| Formula | Symmetry | System | Method | Remark | Result | experiment |
|---|---|---|---|---|---|---|
| D022 Al3Nb | - | (110) biaxial strain, ε_∥ = -2.4%, ε_⊥ = 0 | optB88-vdW | without LO-TO splitting | highest Γ-point phonon frequency 375 cm^-1 | - |
| AgIn5S8 | P-42m | - | DFT (r2SCAN) | - | lowest zone-center optical phonon frequency (negative if imaginary) 38.84 cm^-1; average κ_L at 300 K 2.541 W/(m K); lattice thermal conductivity κ_⊥ (normal to c) at 300 K 3.222 W/(m K); lattice thermal conductivity parallel to c (300 K) 1.180 W/(m K); direction-averaged lattice contribution to the thermal conductivity at 300 K with every element isotopically pure 2.549 W/(m K) | AgIn5S8 (alloy, Fd-3m): thermal conductivity = 2.6 W/(m K) (300 K, absolute steady-state method) |
| ordered HgBr0.75Cl0.75I0.5 | Fmm2 | - | rVV10 | doubtful: the cell and its end members may not have kept one structure | alloy formation enthalpy from the Pmm2 parent compounds Hg2Br3I and Hg2Cl3I 3.802 meV/atom | - |
| AuGaO8Se2 | C2/m | - | DFT-PBEsol | - | V/N 15.3 A^3/atom | - |
| Ca2LaO6Ta | R-3 | at a pressure of 20 GPa | OFR2 | - | V/N 12.6 A^3/atom | - |
| IrGe2 | Pnnm | - | DFT (LDA) | - | density of electronic states g(E) within roughly 0.2 eV on either side of the Fermi level 0.388 states/eV per atom | - |
| AlB3GaN5 | R3m | (0001) biaxial strain, ε_∥ = +1.5%, ε_⊥ = 0 | DFT (r2SCAN) | - | lowest zone-center optical phonon frequency (negative if imaginary) 133.1 cm^-1; average ε_∞ 4.840; static refractive index n(0) averaged over directions 2.200; refractive index difference n_e − n_o -0.029 | - |
| Ga3SrZn2 | P6/mmm | - | DFT (r2SCAN) | - | ρ(300 K) 14.0 μΩ cm | - |
| RbNaLi2Te2 | P4mm | - | DFT-PBEsol | - | heat of formation -0.99 eV per atom | - |
| AgCuV10 | C2/m | - | hybrid DFT (HSE06) | - | polycrystalline transverse sound velocity 2.807 km s⁻¹; elastic Debye temperature θ_D 397.0 K | - |
| BaRb2S4Th | P2/m | at the lattice parameters of Rb2BaThSe4 | hybrid DFT (HSE06) | - | calculated smallest direct gap 3.368 eV | - |
| GaO4P | Cmcm | at the lattice parameters of GaVO4 | hybrid DFT (HSE06) | - | calculated bandgap energy 4.31 eV | unstrained GaO4P (P3121): band gap = 7.1 eV |
| K2NiF4-type Ca2O4Si | I4/mmm | (100)-plane biaxial strain: +1% | rigid-ion Morse (force field) | - | elastic strain energy 1.548 meV/atom; mean in-plane stress (negative in compression) 2.235 GPa | - |
| CoNi3Si8 | Pm-3m | -0.75% strain applied along the [110] axis | DFT-PBEsol | - | density of electronic states g(E) within roughly 0.4 eV on either side of the Fermi level 0.171 states/eV per atom; elastic strain energy 0.506 meV/atom; uniaxial stress (tension positive) -1.660 GPa | - |
| Pb2AlNbO6 | Fm-3m | - | mBJ | - | CBM effective mass 1.59 m_e | - |
| Hf2PtSi2 | Immm | - | hybrid DFT (HSE06) | - | heat of formation -1.06 eV per atom | - |